When K2GeBr6 (space group Fm-3m) is calculated with HSE06, the calculated lowest direct bandgap is 1.49 eV.
When CaBeF4 (calcium fluoroberyllate) (space group I41/amd) is calculated with r2SCAN+rVV10, the compression modulus is 85 GPa.
When ThUPdPt5 (space group P4/mmm) is calculated with r2SCAN+rVV10, the E_f is -0.95 eV/atom.
When CdFeInS4 (space group P3m1) is calculated with r2SCAN, by a search for non-collinear orders, the total magnetic moment allowing for noncollinear order is 0.00 μB per formula unit.
We ran a study of an altermagnet's splitting in HSE06 (with r2SCAN+U's k-mesh correction) on RbW2I2Br5 (space group Fdd2) (remark: from a coarse k-mesh) and found that its mean altermagnetic spin-splitting energy calculated with the HSE06 hybrid functional is 0.040 eV.
We ran r2SCAN on Li2TiO3 (space group Immm) and found that its shear modulus μ is 98.6 GPa and its Young's modulus is 239 GPa.
When Cs2Tl7I9 (space group Fmm2) is calculated with PBE, the calculated lowest direct bandgap is 2.76 eV.
We ran r2SCAN on KLuMg2Pb2 (space group P4/nmm) and found that its volume per atom is 29.1 Å3/atom.
When CsLiMn2As2 (space group P4mm) is calculated with HSE06, the total magnetic moment per atom is 0.00 Bohr magnetons per atom.
When CsZnFeTe3 (space group Ama2) is calculated with r2SCAN+rVV10, the total magnetic moment per atom is 0.00 Bohr magnetons per atom.
When Yb3Mg2Ga (space group P-3m1) is calculated with r2SCAN, the shear modulus μ is 21 GPa and the Young's modulus is 54 GPa.
When A15 V3Pd is calculated with PBE, the volume per atom is 13.9 Å3/atom. In the lab, it shows a volume of 14.07 Å³/atom (diffraction).
When Ra2TeF2 (space group P4/mmm) is calculated with r2SCANh, the calculated electronic band gap is 2.71 eV.
When NaLaCr2O8 (space group I-4) is calculated with r2SCAN, the volume per atom is 13.0 Å3/atom.
We ran r2SCAN+U on CuNi3O4 (space group C2/m) (remark: the magnetic order is undecided) and found that its total magnetic moment per atom is 0.12 Bohr magnetons per atom.
We ran r2SCAN on BaMgMnBi2 (space group Pnma) and found that its E_f is -0.63 eV/atom.